According to PBEsol+D3(BJ), AgIn [Pmma] has a density of states within about 0.2 eV of the Fermi energy of 0.281 states/eV per atom and a ⟨vF⟩ of 8.962 10⁵ m/s.

According to PBEsol, BaSrLa2Ag8 [Immm] has a calculated energy gap of 0.00 eV.

At the optB88-vdW level, BaPtSi3 [I4mm] shows a calculated energy gap of 0.00 eV. As measured, it has a band gap of 0 eV (a metal, no gap).

At the PET-OMat-S+D3(BJ) (machine-learned potential) level, Bi2S2Se [R-3m] (uniaxially strained by +1.6% along [1-100]) shows a lowest q = 0 optical phonon frequency ν_opt (minus sign if imaginary) of 40.81 cm-1.

At the HISS level, BaSrHf2O6 [Imm2] (remark: doubtful) shows a directional harmonic mean hole mass ⟨1/mh*⟩⁻¹ of 2.089 m_e.

At the GFN1-xTB (tight binding) level, Sn4Si3C [P3m1] (+2.25% equibiaxial strain in (0001)) shows a lowest q = 0 optical phonon frequency ν_opt (minus sign if imaginary) of 14.31 cm-1.

According to HSE06+D3(BJ), Cu2VS4 [P-42m] (+0.8% equibiaxial strain in (001)) has a lowest q = 0 optical phonon frequency ν_opt (minus sign if imaginary) of 72.57 cm-1.

At the MACE-MPA-0 (machine-learned potential) level, In4AlGaP4Sb2 [P1] shows a polycrystalline shear modulus in the Voigt-Reuss-Hill approximation of 26.97 GPa, a Hill Young's modulus EH of 70.58 GPa, a VRH Poisson's ratio of 0.308, a calculated Vickers hardness (empirical relation) of 4.073 GPa, an aggregate compressional wave velocity VP of 4.548 km/s and a polycrystalline shear wave velocity of 2.394 km/s.

At the r2SCAN+rVV10 level, Sn2P2Te5 [P-3m1] shows an enthalpy of formation of 0.02 eV atom⁻¹.

At the r2SCAN+rVV10 level, ScPt2Ni [Cmmm] shows a magnetic moment of 0.16 Bohr magnetons per atom.

According to HSE06, Sc4ZrTiIn6 [I4/mmm] has an atomic volume of 21.8 Å^3/atom.

According to PET-OMAD-S (machine-learned potential), Cs2SnCl4IBr [I4mm] has an atomic volume of 33.8 Å^3/atom.